Calculated properties

formula & space group & case & theory & remark & result & expt. \\
\hline
rock-salt yttrium mononitride & - & +1.12% shear deformation between [001] and [110] & HSE06 & - & calculated minimum direct band gap 1.512 eV; strain energy 0.775 meV atom⁻¹; τ 1.525 GPa & unstrained YN (Fm-3m): smallest direct gap 1.45 eV (powder, optical absorption edge) \\
B19 VPt & Pmma & +2.4% uniaxial strain along [100] & r2SCAN & - & unit cell dimension a 4.487 Å; b 2.674 Å; lattice parameter c 4.739 Å; density ρ 14.37 g/cm³; average nearest-neighbor distance ⟨d$_{NN}$⟩ 2.674 Å; shortest bond length from Pt to its first coordination sphere 2.674 Å & VPt (Pmma): a = 4.42 Å (on the paper's own axes) \\
AsPb & No. 12 & - & vdW-DF-cx & doubtful: it includes the strain energy of another functional's geometry & E$_{form}$ 0.09 eV atom⁻¹ & - \\
Pd5PbGe & P4/mmm & - & r2SCAN & - & E$_{form}$ -0.42 eV atom⁻¹ & - \\
C$_{6}$H$_{4}$N$_{2}$Se & No. 14 & at 3 gigapascals & HSE06+D3(BJ) & - & calculated band gap E$_{g}$ 4.05 eV & - \\
C2H6N10O2 & P-1 & - & HSE06+D3 & doubtful & reciprocal of the direction-averaged inverse hole effective mass 4.040 m0 & - \\
CuAlTe$_{2}$ (copper aluminum telluride) & No. 31 & - & HSE06 & - & density ρ 5.148 g/cm³; average nearest-neighbor distance ⟨d$_{NN}$⟩ 2.574 Å & CuAlTe2 (chalcopyrite, I-42d): density 5.5 g/cm³ \\
C$_{5}$CrSi$_{3}$W & No. 156 & - & PET-OMat-S (machine-learned potential) & without LO-TO splitting & top zone-centre optical mode 794 1/cm & - \\
BeCdSnO4 & I-4 & - & SevenNet-0+D3(BJ) (machine-learned potential) & - & C44 33.43 GPa; Voigt-Reuss-Hill Poisson ratio ν$_{VRH}$ 0.325; longitudinal acoustic velocity (polycrystalline average) 4.781 km/s; shear sound speed (polycrystalline) 2.434 km/s; Debye temperature derived from elastic moduli 340.3 K & - \\
Cs$_{2}$F$_{6}$FeRb & No. 87 & in the ferromagnetic phase & r2SCAN & - & magnetic moment 0.50 μ_B/atom & - \\
alpha-cesium lead trichloride & - & - & r2SCAN & - & calculated band gap E$_{g}$ 2.47 eV & - \\
Mo$_{2}$NbSe$_{2}$Te$_{4}$ & No. 156 & - & r²SCAN+rVV10 & - & density ρ 6.986 g/cm³; average nearest-neighbor distance ⟨d$_{NN}$⟩ 2.681 Å; unit cell dimension a 3.513 Å; lattice parameter c 21.20 Å; average distance from the Nb site to its 6 nearest neighbors 2.614 Å & - \\